Simulation summary

According to PBEsol, ZnCaAsF (P4/nmm) has an electron effective mass m* of 0.23 m_0. At the r2SCAN level, AgRuNb₂ (P4/mmm) (remark: without LO-TO splitting) shows a highest Γ-point phonon frequency of 247 cm^-1. At the r2SCAN level, Ag₂BaSi₂ (I4/mmm) (biaxially strained by -1% in the (110) plane) (remark: without LO-TO splitting) shows a highest Γ-point phonon frequency of 369 cm^-1. In the lab, unstrained Ni2ZrSi2 (I4/mmm) shows a = 3.75, c = 9.68 Å (diffraction). According to r2SCAN, Ni₂ZrSi₂ (I4/mmm) (biaxially strained by -1.5% in the (110) plane) has a cell length a of 3.749 Å, a cell parameter along the c axis of 9.497 Å, a ρ of 6.591 g/cc, an average nearest-neighbor distance of 2.361 Å, a shortest Ni nearest-neighbour distance of 2.238 Å and a maximum first-shell Ni–neighbour separation r_max of 2.238 Å. At the HSE06 level, CaNi2InZn2 (P-3m1) shows a formation energy of -0.2 eV per atom. According to PBEsol, K3H3BrCl2I3 (P1) (remark: doubtful) has a unit cell dimension b of 8.117 Å. At the LDA level, H₃F₂ (P1) (pressure: 3 GPa) (remark: without LO-TO splitting) shows a highest Γ-point phonon frequency of 4051 cm^-1. At the rev-vdW-DF2 level, Ti₂InC (R3m) shows a V/N of 15 Å³/atom. At the HSE06 level, Sn4S2SeTe (Cm) shows a formation energy of -0.3 eV per atom. According to r2SCAN, SnSi₇ (Pmm2) (pressure: 1.5 GPa) (remark: without LO-TO splitting) has a highest Γ-point phonon frequency of 513 cm^-1. At the PBEsol+DMFT level, RuAl (P4/mmm) shows a largest local d moment surviving at long times in the paramagnet of 0.124 μ_B, an instantaneous d-shell moment (maximum over sites) of 1.411 μ_B and a quasiparticle mass renormalization of 1.210. At the LDA level, RhAgRb₂H₆ (P3̄m1) shows a reciprocal of the direction-averaged inverse hole effective mass of 1.172 m_0. According to r2SCAN+D4, In2Ga3N5 (I-4m2) has a formation energy of -0.4 eV per atom. At the PBEsol+D3(BJ) level, SrCa4O5 (C2/m) (+0.8% biaxial strain in the (001) plane) shows a calculated direct band gap of 3.723 eV. According to PBEsol, Si₂CGe (Fmm2) has a V/N of 16 Å³/atom. At the HSE06 level, NiGaLa₂B₂N₂ (P4̄m2) shows a density of states N(E) averaged over approximately EF ± 0.2 eV of 0.259 states/eV per atom, a Hill shear modulus of 84.07 GPa, a Young's modulus (Voigt–Reuss–Hill average) of 212.3 GPa, a C11 of 240.7 GPa, a C12 of 115.1 GPa and a C13 of 86.32 GPa. At the HISS level, CuIr₂Nb (P4/mmm) (remark: without LO-TO splitting) shows a highest Γ-point phonon frequency of 219 cm^-1. According to HSE12s, Cu₂Ta₃ (I4/mmm) has a calculated energy gap of 0.0 eV. According to PBEsol, MoLuO₄Cl (P1̄) (biaxially strained by +1% in the (001) plane) has a softest optical mode frequency at q = 0 (negative if unstable) of 58.78 cm^-1, a one-third of the trace of the high-frequency dielectric tensor of 3.878 and a long-wavelength refractive index n∞ averaged over polarisation directions of 1.969. According to r2SCAN, Rh2Cu (I4/mmm) (on the lattice of Au2Cu) has an ab-plane ρ × λ of 6.102 10⁻¹⁶ Ω m² and a ρ0λ along c of 9.487 10⁻¹⁶ Ω m². Experiment gives unstrained SiO2 (P42/mnm) an optical gap of 8.75 eV (single crystal, 290 K, optical absorption threshold). According to HISS, orthorhombic tridymite (SiO2) (C2221) (-2% biaxial strain in the (100) plane) has a calculated direct band gap of 8.557 eV. According to PBEsol, InSn (P4/mmm) (at 1 GPa) has a softest optical mode frequency at q = 0 (negative if unstable) of 25.56 cm^-1. According to PBEsol, SnBaF₆ (Fm3̄m) (biaxially strained by -0.8% in the (001) plane) has a V/N of 23 Å³/atom. According to HSE06, Al₄CuNi₃ (P4/mmm) has a density of states N(E) averaged over approximately EF ± 0.2 eV of 0.222 states/eV per atom.